Simulation summary

formula & symmetry & case & measured & functional & result \\
\hline
body-centered cubic metallic lithium & - & - & shear modulus 4.4 GPa (Voigt-Reuss-Hill average of measured elastic constants), Young's modulus 11 GPa (bcc, 298 K), C11 13.5 GPa (cubic, single crystal, 298 K, adiabatic), C12 11.3 GPa (bcc, single crystal, 195 K, adiabatic), C44 8.78 GPa (bcc, single crystal, 298 K) & MEAM (force field) & arithmetic mean of the Voigt and Reuss shear moduli 10.20 GPa; modulus of elasticity (Hill average) 25.18 GPa; C11 23.30 GPa; C12 12.07 GPa; C44 15.20 GPa \\
InAlPSb & P$\bar{4}$m2 & -2% uniaxial deformation along [100] & - & GGA-PBEsol & c-axis lattice parameter 12.14 Å; density ρ 4.564 g/cm^3; average nearest-neighbor distance 2.531 Å; minimum first-shell coordination distance d$_{min}$ of Al 2.438 Å; longest center-to-vertex distance in the Al coordination polyhedron 2.630 Å; average transverse strain 0.569 % \\